Calculations on NaLiFe2P2 [P4mm] (-1% biaxial strain in the (001) plane) with PET-MAD-S 1.6 (machine-learned potential) yield an average volume per atom of 15.0 Å³/atom.
Calculations on CuAu-I-type GaSb₀.₅As₀.₅ (+1.6% (110) biaxial strain) with DFT-LDA yield an average volume per atom of 25.6 Å³/atom.
With DFT (PBE), we obtain for NaBiS2 [R-3m] (+1.6% biaxial strain in the (0001) plane) an average volume per atom of 24.9 Å³/atom.
With PET-OMat-S (machine-learned potential), we obtain for InGaPSb [R3m] an average volume per atom of 28.1 Å³/atom.
Calculations on CoNi₂PtSi₄ [Pm, No. 6] (-1% (010) biaxial strain) with GFN1-xTB (tight binding) (remark: doubtful: it relaxed to a cell whose proportions differ from the given one's by over 8%) yield an average volume per atom of 13.9 Å³/atom.
Calculations on Mo3WS5Se3 [P3m1] with MACE-MPA-0+D3(BJ) (machine-learned potential) yield an average volume per atom of 18.6 Å³/atom.
Calculations on B₅N₂Sb₃ [Imm2, No. 44] with PET-MAD-S 1.6 (machine-learned potential) yield an average volume per atom of 12.6 Å³/atom.
Calculations on Mo₂ReS₈Ta [P2/m, No. 10] (at a pressure of 4.5 GPa) with r2SCAN+D3(BJ) yield an average volume per atom of 16.8 Å³/atom.
Calculations on AlAsGaN [P3m1, No. 156] (-1% (0001) biaxial strain) with DFT (PBE) yield an average volume per atom of 16.5 Å³/atom.
With PET-OMat-S (machine-learned potential), we obtain for AgLi₃ [Fm3̄m, No. 225] an average volume per atom of 16.8 Å³/atom.
With PET-OMat-S (machine-learned potential), we obtain for B₈CaMg [Pmn2₁, No. 31] (-1% (001) biaxial strain) an average volume per atom of 9.3 Å³/atom.
With DFT (PBE), we obtain for CHf₄N₃ [Pmmm, No. 47] (uniaxially strained by +1.2% along [001]) an average volume per atom of 12.0 Å³/atom.
With DFT (PBEsol), we obtain for hcp Ag [P6₃/mmc, No. 194] an average volume per atom of 16.7 Å³/atom. Measurements on Ag (P63/mmc) find a volume of 17.81 Å³/atom (diffraction).
Calculations on CdS₃Zn₂ [P3m1, No. 156] with PET-MAD-S 1.6 (machine-learned potential) yield an average volume per atom of 21.4 Å³/atom.
Calculations on rutile GeO₂ with PET-OMAD-S (machine-learned potential) yield an average volume per atom of 9.4 Å³/atom. Experiment gives GeO2 (P42/mnm) a volume of 9.21 Å³/atom (diffraction).
Calculations on AsIn [P6₃/mmc, No. 194] with r2SCAN meta-GGA yield an average volume per atom of 23.3 Å³/atom. Measurements on AsIn (F-43m) find a volume of 27.79 Å³/atom (diffraction).
Calculations on BaO₆Sc₂Ti [R32, No. 155] with MACE-MPA-0 (machine-learned potential) yield an average volume per atom of 13.7 Å³/atom.
With PET-OMAD-S (machine-learned potential), we obtain for MoRe [R3̄m, No. 166] an average volume per atom of 15.0 Å³/atom.
With SevenNet-0 (machine-learned potential), we obtain for SbNbTe4 [Cmmm] (remark: doubtful: it relaxed to a cell whose proportions differ from the given one's by over 8%) an average volume per atom of 34.6 Å³/atom.
Calculations on ThCr2Si2-type BaCu₂S₂ (uniaxially strained by -1% along [100]) with PBE+D3 yield an average volume per atom of 18.9 Å³/atom. Experimentally, unstrained BaCu2S2 (Pnma) has a volume of 19.67 Å³/atom (diffraction).
With PET-MAD-S 1.6 (machine-learned potential), we obtain for CNNbTa [Cm, No. 8] an average volume per atom of 11.2 Å³/atom.
Calculations on Ba₃HfO₉Ti₂ [Pmm2, No. 25] (+0.8% (001) biaxial strain) with r2SCAN meta-GGA yield an average volume per atom of 13.6 Å³/atom.
With DFT (PBEsol), we obtain for CWZr [P3m1, No. 156] an average volume per atom of 14.1 Å³/atom.
With PET-OMat-S (machine-learned potential), we obtain for AlO₆Y₃ [Cm, No. 8] (at a pressure of 4 GPa) an average volume per atom of 13.8 Å³/atom.
Calculations on AlGa2N3 [Cmc21] (+1.2% uniaxial strain along [010]) with DFT (PBEsol) yield an average volume per atom of 11.1 Å³/atom.
With PET-OMat-S (machine-learned potential), we obtain for Hg₄PbS₅ [Imm2, No. 44] an average volume per atom of 28.7 Å³/atom.
With DFT-LDA, we obtain for cubic GeSe an average volume per atom of 21.9 Å³/atom. Experimentally, GeSe (Pnma) has a volume of 22.57 Å³/atom (diffraction).
With r2SCAN meta-GGA, we obtain for Cs₂CuI₆In [Fm3̄m, No. 225] an average volume per atom of 39.8 Å³/atom.
With DFT (PBEsol), we obtain for AlNb₃Ru₈ [R3m, No. 160] an average volume per atom of 15.0 Å³/atom.
Calculations on ordered Ta₀.₅Nb₀.₅O₂ [Cmmm, No. 65] with PET-OMat-S (machine-learned potential) yield an average volume per atom of 12.2 Å³/atom.
With MACE-MPA-0 (machine-learned potential), we obtain for MgTi [Pm3̄m, No. 221] an average volume per atom of 19.2 Å³/atom.
With PBE+U, we obtain for Cr₂Cs₂F₉Rb [P6₃/mmc, No. 194] an average volume per atom of 19.0 Å³/atom.